* Hg2SSe in Cc: PET-OMat-S+D3(BJ) (machine-learned potential) cell volume per atom 28 Å³/atom
* NaBiSeTe in P3m1: PBEsol cell volume per atom 35 Å³/atom
* CoNi3Si8 in P4/mmm, -1% isotropic strain within the (001) plane: PET-OMAD-S (machine-learned potential) cell volume per atom 13 Å³/atom
* Li6ZnO4 in P4_2/nmc: PET-OMAD-S (machine-learned potential) cell volume per atom 9 Å³/atom
* K in Im-3m: PW91 cell volume per atom 74 Å³/atom [observed: volume 72.23 Å³/atom (78 K, diffraction)]
* InGaP2 in P3m1: MACE-MPA-0 (machine-learned potential) cell volume per atom 24 Å³/atom
* Ba2SnTiO6 in Amm2: PBE cell volume per atom 14 Å³/atom
* tetragonal Ta5Si3, -0.8% isotropic strain within the (001) plane: PET-OMat-S (machine-learned potential) cell volume per atom 16 Å³/atom [observed: unstrained Ta5Si3 (I4/mcm): volume 15.44 Å³/atom (diffraction)]
* calcite-type VBO3 in R-3c, -1.2% biaxial strain in the (0001) plane: PET-OMat-S (machine-learned potential) cell volume per atom 9 Å³/atom [observed: unstrained VBO3 (R-3c): volume 8.64 Å³/atom (diffraction)]
* BiGa2N3 in P3m1: r2SCAN cell volume per atom 14 Å³/atom
* CdZnO2 in Cm, -1% isotropic strain within the (001) plane: PBEsol cell volume per atom 14 Å³/atom
* molybdomenite (PbSeO3), +0.5% uniaxial strain parallel to [100]: rev-vdW-DF2 cell volume per atom 16 Å³/atom [observed: unstrained PbSeO3 (P21/m): volume 16.00 Å³/atom (diffraction)]
* Li2SrMgAsPO8 in P3: PBEsol cell volume per atom 11 Å³/atom
* Si2GeSn in P3m1, -3% isotropic strain within the (0001) plane: LDA cell volume per atom 22 Å³/atom
* Se2S in C2, -3% isotropic strain within the (001) plane: LDA cell volume per atom 21 Å³/atom
* HfNbSi2 in Pmmm: PBE cell volume per atom 17 Å³/atom
* cubic Laves phase CaAl2: PBE cell volume per atom 21 Å³/atom [observed: volume 21.49 Å³/atom (diffraction)]
* NaBiS2 in I4_1/amd: r2SCAN cell volume per atom 23 Å³/atom
* BaSr2Ti3O9 in P-3m1: AM05 cell volume per atom 12 Å³/atom
* BaB6 in Pm-3m: AM05 cell volume per atom 11 Å³/atom [observed: volume 11.11 Å³/atom (diffraction)]
* Al4PAs3 in Pmm2: GFN1-xTB (tight binding) cell volume per atom 22 Å³/atom
* NiIn2S4 in Fd-3m: AM05 cell volume per atom 20 Å³/atom
* Ga4Sb3As in P-43m, +2% uniaxial strain parallel to [001]: SevenNet-l3i5 (machine-learned potential) cell volume per atom 28 Å³/atom
* matlockite (PbFCl) in P4/nmm: vdW-DF2 cell volume per atom 22 Å³/atom [observed: volume 20.32 Å³/atom (diffraction)]